DFT results

Formula	Space group	Case	Functional	Remark	Result	observed
K3VO4	Imm2	-	HSE06	-	lowest Γ-point phonon frequency excluding acoustic modes (imaginary reported as negative) -91.14 cm^-1	-
Y2Au2Sn	Immm	-	r2SCAN	-	lowest Γ-point phonon frequency excluding acoustic modes (imaginary reported as negative) 28.11 cm^-1	-
pyrite-type SnO2	-	-	LDA	-	lowest Γ-point phonon frequency excluding acoustic modes (imaginary reported as negative) 114.7 cm^-1	-
rhombohedral BaSrAsBr	R3m, rhombohedral	-	PET-OMAD-S (machine-learned potential)	-	lowest Γ-point phonon frequency excluding acoustic modes (imaginary reported as negative) 53.70 cm^-1; Tr(κL)/3 at 300 K 0.890 W/mK; phonon thermal conductivity κph in the plane normal to c at 300 K 1.043 W/mK; c-axis lattice thermal conductivity at 300 K 0.585 W/mK; κl,avg (300 K, no isotope scattering) 0.892 W/mK	-
ilmenite-type ZnGeO3	R-3	-	r2SCAN+D3(BJ)-ATM	-	lowest Γ-point phonon frequency excluding acoustic modes (imaginary reported as negative) 135.0 cm^-1; orientationally averaged electronic relative permittivity εr,∞ 3.998; long-wavelength refractive index n∞ averaged over polarisation directions 1.999; Δn (ne − no) -0.043	-
tetragonal CaPt3B	P4mm, tetragonal	-	PET-OMAD-S (machine-learned potential)	-	lowest Γ-point phonon frequency excluding acoustic modes (imaginary reported as negative) 90.72 cm^-1	-
tetragonal Ba4GeP	P4/mmm, tetragonal	+1.8% shear strain between [110] and [001]	PBEsol	-	lowest Γ-point phonon frequency excluding acoustic modes (imaginary reported as negative) 32.08 cm^-1	-
defect chalcopyrite CdIn2Te4	I-4, tetragonal	at 1 GPa	r2SCAN	-	lowest Γ-point phonon frequency excluding acoustic modes (imaginary reported as negative) 46.36 cm^-1; Tr(κL)/3 at 300 K 2.732 W/mK; phonon thermal conductivity κph in the plane normal to c at 300 K 2.601 W/mK; c-axis lattice thermal conductivity at 300 K 2.994 W/mK; κl,avg (300 K, no isotope scattering) 2.764 W/mK	CdIn2Te4 (I-4) at ambient pressure: thermal conductivity = 1.2 W/(m K) (300 K)
wolframite NiWO4	-	-3% biaxial strain in the (100) plane	r2SCAN	not the ground state	lowest Γ-point phonon frequency excluding acoustic modes (imaginary reported as negative) 103.7 cm^-1	-
orthorhombic ZrGe	Cmcm, orthorhombic	+3% biaxial strain in the (001) plane	HSE12	-	lowest Γ-point phonon frequency excluding acoustic modes (imaginary reported as negative) 92.60 cm^-1	-
hexagonal KGaSn	P6_3/mmc, hexagonal	-	BEEF-vdW	doubtful: the smearing may have much effect on the result	lowest Γ-point phonon frequency excluding acoustic modes (imaginary reported as negative) -26.09 cm^-1	-
Ca2CdZnSe2S2	C2	-	HSE06	-	lowest Γ-point phonon frequency excluding acoustic modes (imaginary reported as negative) 60.22 cm^-1	-
L12 TiRh3	-	+3% uniaxial strain along [111], other dimensions held	PET-MAD-S 1.6 (machine-learned potential)	-	lowest Γ-point phonon frequency excluding acoustic modes (imaginary reported as negative) 144.0 cm^-1	-
rhombohedral LaAlF6	R-3, rhombohedral	-	AM05	-	lowest Γ-point phonon frequency excluding acoustic modes (imaginary reported as negative) 39.81 cm^-1	-
rhombohedral perovskite KNbO3	-	+1.5% shear strain between [11-20] and [1-100]	r2SCAN	-	lowest Γ-point phonon frequency excluding acoustic modes (imaginary reported as negative) 179.7 cm^-1; orientationally averaged electronic relative permittivity εr,∞ 4.878; long-wavelength refractive index n∞ averaged over polarisation directions 2.209	unstrained KNbO3 (Amm2): electronic permittivity = 4.5 (single crystal, at 1060 nm, square of refractive index at 1.06 um), refractive index = 2.3
trigonal ordered LiBa0.5Sr0.5Sb	P-3m1, trigonal	-	AM05	-	lowest Γ-point phonon frequency excluding acoustic modes (imaginary reported as negative) 63.83 cm^-1	-
tetragonal CuHg2GaSe4	I-4, tetragonal	-	GAM	-	lowest Γ-point phonon frequency excluding acoustic modes (imaginary reported as negative) 31.55 cm^-1	-
tetragonal LaCuBi2	P4/nmm, tetragonal	-	PET-OMat-S (machine-learned potential)	-	lowest Γ-point phonon frequency excluding acoustic modes (imaginary reported as negative) 11.87 cm^-1	-
orthorhombic Sr2Cu	Pnnm, orthorhombic	on the lattice of Sr2Au	HISS	-	lowest Γ-point phonon frequency excluding acoustic modes (imaginary reported as negative) 31.97 cm^-1	-
rhombohedral SrIn2P2	R-3m, rhombohedral	on the lattice of CaIn2P2	r2SCAN	-	lowest Γ-point phonon frequency excluding acoustic modes (imaginary reported as negative) 65.34 cm^-1	-
FeCo2Sb	I4/mmm	-1% biaxial strain in the (001) plane	PBEsol	-	lowest Γ-point phonon frequency excluding acoustic modes (imaginary reported as negative) 138.9 cm^-1	-
trigonal ordered SbSeBr0.25Cl0.75	P3m1, trigonal	-	MACE-MPA-0+D3(BJ) (machine-learned potential)	-	lowest Γ-point phonon frequency excluding acoustic modes (imaginary reported as negative) 47.94 cm^-1	-
BaPb2V6O18	C2	+3% shear strain between [001] and [010]	PET-OMAD-S+D3(BJ) (machine-learned potential)	-	lowest Γ-point phonon frequency excluding acoustic modes (imaginary reported as negative) 39.05 cm^-1	-
orthorhombic BeZn4S4Se	Imm2, orthorhombic	-	PET-OMat-S (machine-learned potential)	-	lowest Γ-point phonon frequency excluding acoustic modes (imaginary reported as negative) 59.87 cm^-1; Tr(κL)/3 at 300 K 11.53 W/mK; κl,avg (300 K, no isotope scattering) 11.97 W/mK	-